With WC, we obtain for Ru2CoSn (space group F-43m) a density of states N(E) averaged over approximately EF ± 0.2 eV of 1.293 states/eV per atom, a mean Fermi speed of 2.098 10⁵ m/s, a spin polarisation near the Fermi level of -0.02 % and a maximum local spin moment of 1.417 Bohr magnetons.
Calculations on ScBi (space group No. 198) with PET-OMAD-S (machine-learned potential) yield a formation energy of -0.65 eV/atom.
With WC, we obtain for W2RuNi2Si4 (space group No. 156) a computed energy gap of 0.00 eV.
With DFT-PBEsol, we obtain for Mg2Cd3S3Se2 (space group No. 160) a hole conductivity effective mass (directional harmonic mean) of 0.342 m₀.
With PET-OMAD-S (machine-learned potential), we obtain for Sc2In2C (space group No. 166) a formation energy of -0.48 eV/atom.
With rMS-RPBEl, we obtain for EuNiSnGe2 (space group No. 107) (lattice fixed to that of CaNiSnGe2) a net spin moment of 1.37 μB/atom.
Calculations on Rb5AgO2Te (space group No. 123) with GW (G0W0@PBE) yield a computed energy gap of 2.45 eV.
Calculations on MoPd (space group No. 51) (biaxially strained by +1.5% in the (100) plane) with DFT-PBEsol yield a computed energy gap of 0.00 eV.
Calculations on TiFe4In (space group No. 216) (+2.4% biaxial strain in (111), no Poisson relaxation) with WC (remark: doubtful) yield a net spin moment of 1.09 μB/atom.
Calculations on Ta2SnSe4 (space group No. 44) with DFT-PBEsol yield a formation energy of -0.73 eV/atom.
With DFT-r2SCAN, we obtain for Na2LaYS4 (space group No. 10) a computed energy gap of 2.78 eV.
Calculations on α-GeS ([010], [001] shear strain component = +1.8%) with r2SCAN+rVV10 yield a computed minimum direct band gap of 1.262 eV. Experiment gives unstrained GeS (Pnma) a smallest direct gap of 1.7 eV (single crystal, 20 K, photoreflectance).
Calculations on V2MoSe6 (space group No. 187) with PBEsol+DMFT yield a largest screened d-shell local moment in the paramagnetic phase of 0.593 Bohr magnetons, an instantaneous d-shell moment (maximum over sites) of 1.865 Bohr magnetons and a m*/m_band of 1.630.
Calculations on paramelaconite (Cu4O3) (+1.5% axial strain in the [100] direction) with DFT-PBEsol (remark: doubtful) yield an energy relative to the unstrained structure of 0.774 meV atom⁻¹ and a uniaxial stress (+ tensile, − compressive) of 1.426 GPa.
With HSE12s, we obtain for C4MnNS5 (space group No. 15) (pressure: 2 GPa) a computed minimum direct band gap of 1.778 eV.
Calculations on BaCoC2O6 (space group No. 166) (non-spin-polarized) with DFT-r2SCAN yield an average volume per atom of 11.7 Å^3/atom.
Calculations on Pd2Ge3 (space group P63/mmc) with MS0 yield an average volume per atom of 17.1 Å^3/atom.
With DFT-PBEsol, we obtain for Mg2CdZnO4 (space group No. 156) (biaxially strained by +2.4% in the (0001) plane) a lowest ω_opt(Γ) (< 0 if imaginary) of 55.15 cm-1.
Calculations on LaAg5 (space group No. 216) with PET-OMAD-S (machine-learned potential) yield a B0 of 86 GPa.
Calculations on Ag2Co3 (space group No. 139) with PBEsol+DMFT yield a largest screened d-shell local moment in the paramagnetic phase of 1.193 Bohr magnetons, an instantaneous d-shell moment (maximum over sites) of 1.723 Bohr magnetons and a m*/m_band of 3.529.
With MACE-MPA-0 (machine-learned potential), we obtain for InGaS3 (space group No. 194) a second-order elastic constant C44 of 33.16 GPa, a Poisson's ratio (Hill) of 0.343, an aggregate compressional wave velocity VP of 5.170 km/s, a vt (polycrystal) of 2.527 km/s and a Debye temperature from elastic constants of 303.9 K.
Calculations on SrPbHf2O6 (space group Imm2) with MACE-MPA-0 (machine-learned potential) yield a lowest ω_opt(Γ) (< 0 if imaginary) of 40.98 cm-1.
With EAM (force field), we obtain for CuPtNi2Al2 (space group No. 38) (-0.8% axial strain in the [001] direction) an average volume per atom of 13.2 Å^3/atom.
Calculations on TiNiAl6 (space group C2/m) (at 5 GPa) with DFT-r2SCAN yield a largest Ti–ligand distance in the first coordination shell of 2.792 Å and a change in cell volume of -3.906 %.